Simulation summary

PBEsol run on Co2Ni5Pd (P4/mmm) finished: phonon-limited resistivity at 300 K along the best direction = 2.27 μΩ cm, mean spin polarisation of a current that phonons alone scatter = 90 %, size of the mean spin polarisation of a current that phonons alone scatter = 90 %, largest spin polarisation along any direction of a current that phonons alone scatter = 91 %
HSE06 run on Br3 H2 N1 Zn2 (C2) finished: volume = 22.5 Å³ per atom
r2SCAN run on (0001)-oriented Ga2 Ir1 Li4 surface (R3̄m) finished: work function = 2.92 eV
r2SCAN run on (010)-oriented Rh5 Si3 surface (Pbam) finished: work function = 4.31 eV
r2SCAN run on diaspore (AlO(OH)) (Pnma) (remark: without LO-TO splitting) finished: highest zone-center phonon = 3131 cm⁻¹; vs lab value: AlO(OH) (boehmite, orthorhombic, Cmc21): highest zone-centre phonon 3290 cm⁻¹ (powder, 300 K, FTIR)
r2SCAN run on MnBeB3 (P2/m) (remark: the magnetic order is undecided) finished: largest atomic moment = 0.14 μB, magnetisation = 0.01 T, size of the spin polarisation at Fermi level = 11 %, lead of parallel spins over the best other order = 1 meV per magnetic atom
r2SCAN run on Al3 B19 N16 (P3̄m1) finished: volume = 10.1 Å³ per atom
r2SCAN run on TaNb2Sn (Ama2) finished: volume = 18.6 Å³ per atom
r2SCAN+U, harmonic run on 2H-BaNiO3 (P63/mmc) finished: lowest optical phonon at Γ (negative if imaginary) by r2SCAN+U = 32 cm⁻¹, highest phonon at Γ without the LO shift by r2SCAN+U = 647 cm⁻¹, lowest phonon among the waves that double the cell (negative if imaginary) by r2SCAN+U = -18 cm⁻¹, most imaginary phonon (negative, or 0 if there is none) by r2SCAN+U = -21 cm⁻¹, top of the phonon spectrum by r2SCAN+U = 668 cm⁻¹
Boltzmann equation in PET-MAD, on a structure that the potential relaxed and DFT didn't run on Cs3 Hf2 Na1 O6 (Ama2), temperature: 300 finished: mean lattice thermal conductivity at 300 K by the Boltzmann equation in a learned potential = 0.87 W/(m K), lattice thermal conductivity in its best direction at 300 K by the Boltzmann equation in a learned potential = 1.29 W/(m K), lattice thermal conductivity in its worst direction at 300 K by the Boltzmann equation in a learned potential = 0.54 W/(m K), ratio of the best direction's lattice thermal conductivity to the worst's at 300 K by the Boltzmann equation in a learned potential = 2.38, mean lattice thermal conductivity with one isotope of each element at 300 K by the Boltzmann equation in a learned potential = 0.87 W/(m K), mean width of the phonons, as a share of their frequency, at 300 K by the Boltzmann equation in a learned potential = 4.50 %
Boltzmann equation in PET-MAD, on a structure that the potential relaxed and DFT didn't run on Cs1 N6 Ta1 W2 (I4₁/amd), temperature: 300 finished: mean width of the phonons, as a share of their frequency, at 300 K by the Boltzmann equation in a learned potential = 36.75 %
r2SCAN run on Hg1 Ra1 (Cmcm) finished: volume = 41.3 Å³ per atom
r2SCAN run on Sc5O6 (C2/m) finished: shear modulus = 106 GPa, Young's modulus = 262 GPa
r2SCAN, of the electrons alone, at long wavelengths run on bromellite (BeO) finished: birefringence = 0.016, refractive index = 1.717; vs lab value: size of the birefringence 0.015 (bromellite, at 589 nm), refractive index 1.72 (hexagonal, at 589 nm)
r2SCAN+rVV10 run on Cr1 Mo7 Te16 (P6̄m2) finished: bulk modulus = 37 GPa
r2SCAN run on Ba3 K5 O3 (P4/nmm) finished: density = 2.09 g/cm³, energy above competing phases = 59 meV/atom, cohesive energy = 3.16 eV/atom, states at Fermi level = 0.33 per eV per atom